Calculated properties

| Crystal | Symmetry | System | Method | Result | observed |
|---|---|---|---|---|---|
| Ga1 S1 Se1 Tl1 | P-6m2 | - | rVV10 | lattice constant a 3.931 Å; lattice constant c 16.34 Å | - |
| zinc blende beryllium monosulfide | F-43m | - | PBE | lattice constant a 4.877 Å; density 2.352 g/cm³; mean distance to the nearest neighbour 2.112 Å; mean distance from S to its 4 nearest neighbours 2.112 Å | a = 4.86 Å (sphalerite, powder), density = 2.36 g/cm³ (ZnS type) |
| Ag1 O2 Y1 | P63/mmc | Ag-site Mg, under +1.2% of biaxial strain in the (0001) plane (on the ordered crystal's own axes), 1 in 8 | PBE | lattice constant a 3.574 Å; lattice constant c 12.35 Å; mean distance from the doped site to its 2 nearest neighbours 1.943 Å; change in volume per atom -0.131 % | - |
| S2 Se2 Ta1 W1 | P3m1 | - | PBE+D3(BJ) | lattice constant a 3.290 Å; lattice constant c 12.35 Å | - |
| PbSnO2 | Pmma | - | r2SCAN+rVV10 | lattice constant a 5.499 Å; lattice constant b 5.492 Å; lattice constant c 4.972 Å; density 7.917 g/cm³; mean distance to the nearest neighbour 2.234 Å; mean spacing of the layers 4.972 Å | - |
| Mo1 S2 Se2 W1 | P3m1 | Se-site Sb (next to 3 W), 1 in 8 | PBE+D3(BJ) | lattice constant a 3.219 Å; lattice constant c 12.51 Å; mean distance from the doped site to its 3 nearest neighbours 2.773 Å; change in volume per atom 0.896 % | - |
| SnGeSi2O8 | Immm | Ga substituting for Sn, 1 in 4 | PBEsol | lattice constant a 5.714 Å; lattice constant b 6.132 Å; lattice constant c 6.295 Å; mean distance from the doped site to its 6 nearest neighbours 1.945 Å; change in volume per atom -1.243 % | - |
| As1 Hg1 K1 | P63/mmc | - | r2SCAN | lattice constant a 4.559 Å; lattice constant c 9.954 Å; density 5.830 g/cm³; mean distance to the nearest neighbour 2.962 Å; shortest distance between two atoms 2.632 Å | a = 4.506, c = 9.976 Å (diffraction) |
| C1 Si5 | P3m1 | Si-site Co (site 2 of 5), 1 in 20 | PBE | lattice constant a 3.492 Å; lattice constant c 9.267 Å; mean distance from the doped site to its 4 nearest neighbours 2.173 Å; change in volume per atom -3.824 % | - |
| Cd1 Pb1 Se1 Te1 | R3m | Cd-site Al, 25% Al | PBE | lattice constant a 4.304 Å; lattice constant c 21.59 Å; mean distance from the doped site to its 6 nearest neighbours 2.860 Å; change in volume per atom -1.353 % | - |
| Mo4 Nb1 Ta2 | Fmm2 | Mo-site W (site 3 of 4), 25% W | PBE | lattice constant a 3.213 Å; lattice constant b 4.608 Å; lattice constant c 31.73 Å; mean distance from the doped site to its 14 nearest neighbours 2.968 Å; change in volume per atom 0.203 % | - |
| Al7 Ni1 | P-6m2 | - | PBEsol | lattice constant a 2.832 Å; lattice constant c 17.58 Å; density 3.367 g/cm³; mean distance to the nearest neighbour 2.686 Å; shortest distance between two atoms 2.447 Å | - |
| Ag2 Al1 Mg1 | Fm-3m | - | PBE | lattice constant a 6.520 Å; density 6.400 g/cm³; mean distance to the nearest neighbour 2.823 Å; shortest distance between two atoms 2.823 Å | - |
| Ba1 Cu1 Fe1 O5 Y1 | P4mm | - | PBEsol | lattice constant a 3.852 Å; lattice constant c 7.541 Å | a = 3.871, c = 7.663 Å (powder XRD) |
| Ca3Ag3As2P | P31m | - | PBEsol | lattice constant a 7.054 Å; lattice constant c 4.206 Å | - |
| Li1 Mg2 Pt1 | R-3m | Li-site In, under +2% of biaxial strain in the (111) plane, 1 in 8 | PBE | lattice constant a 4.633 Å; lattice constant c 11.12 Å; mean distance from the doped site to its 8 nearest neighbours 2.900 Å; change in volume per atom 0.869 % | - |
| Cd2 Hg2 Te5 Zn1 | Cm | Cd-site Al (site 2 of 2), 1 in 6 | PBEsol | lattice constant a 7.920 Å; lattice constant b 4.564 Å; lattice constant c 18.50 Å; mean distance from the doped site to its 4 nearest neighbours 2.662 Å; change in volume per atom -0.124 % | - |
| SnGe | Cm | Sb substituting for Ge (site 1 of 5), 1 in 15 | PBEsol | lattice constant a 7.574 Å; lattice constant b 4.364 Å; lattice constant c 17.97 Å; mean distance from the doped site to its 4 nearest neighbours 2.743 Å; change in volume per atom 2.062 % | - |
| cubic antiperovskite Na3OCl | - | Cl-site Se, 1 in 8 | r2SCAN | lattice constant a 4.470 Å; mean distance from the doped site to its 12 nearest neighbours 3.093 Å; change in volume per atom 0.876 % | - |
| Mg2Hg2TeSe3 | R3m | P substituting for Se (site 2 of 3), 1 in 12 | PBEsol | lattice constant a 4.332 Å; lattice constant c 42.48 Å; mean distance from the doped site to its 4 nearest neighbours 2.470 Å; change in volume per atom -1.031 % | - |
| Hf1 O8 Ti2 Zr1 | Cm | Ti-site Pd (6-fold site), 25% Pd | r2SCAN | lattice constant a 12.72 Å; lattice constant b 3.900 Å; lattice constant c 6.769 Å; mean distance from the doped site to its 6 nearest neighbours 2.008 Å; change in volume per atom 0.852 % | - |
| Sn3Si5 | P3m1 | Ga substituting for Si (site 4 of 5), 1 in 20 | PBEsol | lattice constant a 4.067 Å; lattice constant c 13.86 Å; mean distance from the doped site to its 4 nearest neighbours 2.501 Å; change in volume per atom 0.266 % | - |
| Pd1 S3 Se3 Ta2 | Cm | - | PBE+D3(BJ) | lattice constant a 12.02 Å; lattice constant b 3.290 Å; lattice constant c 10.14 Å; density 7.380 g/cm³; mean distance to the nearest neighbour 2.446 Å; β of the conventional cell 115.9 ° | - |
| S4 Ta1 W1 | P-3m1 | S-site As (site 4 of 4), 12.5% As | r2SCAN+D3(BJ) | lattice constant a 3.204 Å; lattice constant c 25.29 Å; mean distance from the doped site to its 3 nearest neighbours 2.782 Å; change in volume per atom 0.145 % | - |
| CaF2 | - | (010) film, about 8 Å thick | PBE | lattice constant a 3.539 Å; lattice constant b 5.982 Å; mean distance to the nearest neighbour 2.242 Å; height between the outermost atoms 7.022 Å | - |
| Co1 Fe2 Ni5 | Pmmm | Fe-site Cr, 1 in 8 | PBEsol | lattice constant a 3.469 Å; lattice constant b 3.528 Å; lattice constant c 6.931 Å; mean distance from the doped site to its 12 nearest neighbours 2.466 Å; change in volume per atom 0.034 % | - |
| Hf1 Li2 O6 W1 | R3 | Li-site Pt (3-fold site), 1 in 8 | PBE | lattice constant a 5.269 Å; lattice constant c 13.91 Å; mean distance from the doped site to its 3 nearest neighbours 2.176 Å; change in volume per atom 2.178 % | - |
| Cd2 Hg1 S3 | Imm2 | Cd-site Al, under -0.75% of biaxial strain in the (001) plane, 1 in 10 | PBEsol | lattice constant a 4.104 Å; lattice constant b 12.30 Å; lattice constant c 5.870 Å; mean distance from the doped site to its 4 nearest neighbours 2.290 Å; change in volume per atom -0.516 % | - |
| Hg2SeTe | R3m | Cu substituting for Hg (next to 1 Se and 3 Te), 1 in 14 | r2SCAN | lattice constant a 4.469 Å; lattice constant c 21.96 Å; mean distance from the doped site to its 4 nearest neighbours 2.506 Å; change in volume per atom -2.870 % | - |
| ZrTaTe4 | P-3m1 | Br substituting for Te (next to 3 Zr), 6.25% Br | rev-vdW-DF2 | lattice constant a 3.783 Å; lattice constant c 13.54 Å; mean distance from the doped site to its 3 nearest neighbours 2.785 Å; change in volume per atom -0.341 % | - |
| C1 Hf1 N1 Ti1 | P4/mmm | - | PBEsol | lattice constant a 3.152 Å; lattice constant c 4.369 Å; density 9.657 g/cm³; mean distance to the nearest neighbour 2.184 Å; shortest distance between two atoms 2.184 Å | - |
| ordered Sn0.25Si0.75 | R3m | Si-site P (next to 3 Si and 1 Sn), 1 in 21 | PBEsol | lattice constant a 4.041 Å; lattice constant c 19.75 Å; mean distance from the doped site to its 4 nearest neighbours 2.477 Å; change in volume per atom -0.280 % | - |